With GFN1-xTB (tight binding), we obtain for Ga2InBAs4 (P3m1, #156) a mean atomic volume of 21.5 Å3/atom.

Calculations on ZnNaCO3F (P-6m2, #187) (at 6 GPa) with DFT (LDA) yield a mean atomic volume of 10.0 Å3/atom.

Calculations on ordered Ge0.25Si0.75 (P3m1, #156) (+1.2% equibiaxial strain in (0001)) with PET-OMat-S (machine-learned potential) yield a mean atomic volume of 21.6 Å3/atom.

With DFT-r2SCAN, we obtain for LiCoF4 (P21/c) (remark: not the ground state) a mean atomic volume of 10.6 Å3/atom. When it is measured, the volume is 10.61 Å³/atom (diffraction).

Calculations on Al2VBiO6 (R3, #146) with PET-OMat-S (machine-learned potential) yield a mean atomic volume of 10.6 Å3/atom.

Calculations on BaSr2Hf3O9 (P4/mmm) with MACE-MPA-0 (machine-learned potential) yield a mean atomic volume of 14.4 Å3/atom.

Calculations on rutile-type ZrO2 (P42/mnm, #136) with BLYP yield a mean atomic volume of 13.5 Å3/atom. As measured, ZrO2 (P21/c) has a volume of 11.73 Å³/atom (298 K, diffraction).

With MACE-MPA-0 (machine-learned potential), we obtain for AlGaAu6F12 (R-3m, #166) (at 10 GPa) a mean atomic volume of 13.0 Å3/atom.

With DFT-PBE, we obtain for YHg (Pm-3m) a mean atomic volume of 25.9 Å3/atom. Experimentally, it has a volume of 24.92 Å³/atom (diffraction).

With DFT-PBEsol, we obtain for Hg2Hf (Fd-3m, #227) a mean atomic volume of 20.9 Å3/atom.

With DFT-PBEsol, we obtain for FeRbPBr (Cc, #9) (+1% [001] uniaxial strain) (remark: doubtful) a mean atomic volume of 26.5 Å3/atom.

Calculations on ordered Mg0.25Zn0.75O (Cm, #8) with DFT-PBE yield a mean atomic volume of 12.3 Å3/atom.

Calculations on rutile (TiO2) (-1% equibiaxial strain in (001)) with GFN1-xTB (tight binding) yield a mean atomic volume of 9.1 Å3/atom. Measurements on unstrained TiO2 (P42/mnm) find a volume of 10.38 Å³/atom (diffraction).

Calculations on AlCu2Ag2 (R3m, #160) (+1.6% equibiaxial strain in (0001)) with PET-OMAD-S (machine-learned potential) yield a mean atomic volume of 14.7 Å3/atom.

Calculations on LaSbN2I2 (Pmm2, #25) (at 4 GPa) with DFT (LDA) yield a mean atomic volume of 24.0 Å3/atom.

With DFT-PBEsol, we obtain for Sn3Y (Fm-3m, #225) (at 3 GPa) a mean atomic volume of 25.4 Å3/atom.

Calculations on ZnCd2MgO4 (P3m1, #156) with DFT-r2SCAN yield a mean atomic volume of 14.0 Å3/atom.

With PET-OMat-S (machine-learned potential), we obtain for NiPd2Pt5Si8 (Pm, #6) (-1.2% [010] uniaxial strain) a mean atomic volume of 14.8 Å3/atom.

With PET-OMat-S+D3(BJ) (machine-learned potential), we obtain for SnSSe (C2/m, #12) (-0.75% [010] uniaxial strain) a mean atomic volume of 24.2 Å3/atom.

With PET-MAD-S 1.6 (machine-learned potential), we obtain for Tl2CdGeTe4 (I-42m) (-1% uniaxial strain along [001]) a mean atomic volume of 32.7 Å3/atom. Experiment gives unstrained Tl2CdGeTe4 (I-42m) a volume of 31.08 Å³/atom (175 K, diffraction).

With DFT-r2SCAN, we obtain for Pb2Ni3Se2 shandite a mean atomic volume of 18.8 Å3/atom. When Pb2Ni3Se2 (R-3m) is measured, the volume is 18.59 Å³/atom (diffraction).

With PBEsol+D3(BJ), we obtain for hexagonal GaS a mean atomic volume of 20.6 Å3/atom. Experimentally, it has a volume of 21.57 Å³/atom (diffraction).

Calculations on SnZnN2 (R3m, #160) (+2.25% equibiaxial strain in (11-20)) with DFT-PBE yield a mean atomic volume of 14.5 Å3/atom.

With DFT-PBEsol, we obtain for zinc blende RuN a mean atomic volume of 11.4 Å3/atom.

Calculations on ordered Al0.5Ga1.5O3 (Cm, #8) (-1% equibiaxial strain in (010)) with PET-OMAD-S (machine-learned potential) yield a mean atomic volume of 10.1 Å3/atom.

With PET-MAD-S 1.6 (machine-learned potential), we obtain for Mg2CdHg2Te5 (I-4m2) a mean atomic volume of 34.7 Å3/atom.

With DFT-r2SCAN, we obtain for β-Co a mean atomic volume of 10.8 Å3/atom. Experiment gives it a volume of 11.13 Å³/atom (291 K, diffraction).

Calculations on theta-Al2O3 (C2/m) (+1% biaxial strain in the (001) plane) with rigid-ion Morse (force field) yield a mean atomic volume of 9.0 Å3/atom. In the lab, unstrained Al2O3 (C2/m) shows a volume of 9.37 Å³/atom (diffraction).

With SevenNet-l3i5 (machine-learned potential), we obtain for Au4Li (R-3m) a mean atomic volume of 17.4 Å3/atom.

With DFT-PBE, we obtain for ordered Hf1.5Zr1.5N2 (C2/m, #12) a mean atomic volume of 14.3 Å3/atom.

With DFT-PBEsol, we obtain for NaLaAg2Zn2 (Cm) (-0.8% uniaxial strain along [010]) a mean atomic volume of 21.2 Å3/atom.

With DFT-PBEsol, we obtain for Ti2Li4SiGeO10 (P-4m2, #115) a mean atomic volume of 10.4 Å3/atom.